At the r²SCAN level, the cubic Hf2 Re1 Rh1 (110) surface (Fm3̄m) shows a surface energy per unit area of 2.57 J/m^2.
At the r²SCAN level, Na2Dy2Cu4Sc2S9 (C2/m) shows a r2SCAN high-frequency relative permittivity of 7.24.
According to HSE, cubic La2 O12 Rb3 Ta3 (Ia3̄d) has a computed bandgap energy of 6.04 eV.
According to r²SCAN, RbReO3S (P21/c) has a V/N of 21.9 Å³ per atom. In the lab, it shows a volume of 21.66 Å³/atom (diffraction).
At the r²SCAN level, the orthorhombic As2 Cs1 Pd2 (001) surface (Cmcm) shows a WF of 0.74 eV.
At the PET-MAD corrected by r²SCAN+U, by classical dynamics level, tetragonal Ca1 Cu2 O4 (I4₁/a) (remark: from a line fitted to a curved Arrhenius plot) shows an Arrhenius activation energy of oxygen diffusivity with 2% of oxygen sites unoccupied from MD simulations using a DFT-corrected machine-learning potential of 1.06 eV.
According to r²SCAN, trigonal Al2 Be2 C7 Zr4 (P3̄m1) has a total magnetic moment per atom of 0.00 μB per atom.
At the the study of doping limits (r²SCAN, against HSE06's band edges) level, hexagonal gallium oxide (P6₃/mmc) shows a Fermi-level limit for hole doping, measured upward from the top of the valence band of 1.97 eV and an n-type dopability limit below the conduction-band minimum (CBM) of -0.63 eV.
At the r²SCAN level, the orthorhombic Co5 Ge1 (112) surface (Cmme) shows a surface energy per unit area of 1.71 J/m^2.
At the the study of adsorption in HSE06 (starting from r²SCAN's structures) level, the (10-2) surface of Ni5OF8 (P-1) (slab: large) shows a HSE06 adsorption energy of CO of -0.86 eV.
At the r²SCAN level, the tetragonal Bi2 Fe3 Ir3 Ti6 V4 (001) surface (I4̄m2) shows a r2SCAN molecular adsorption energy of H₂ of -0.24 eV.
According to GGA-PBEsol, rhombohedral lanthanum aluminate (R3̄c) has a computed bandgap energy of 3.94 eV. As measured, it has a band gap of 5.6 eV (single crystal, optical measurement).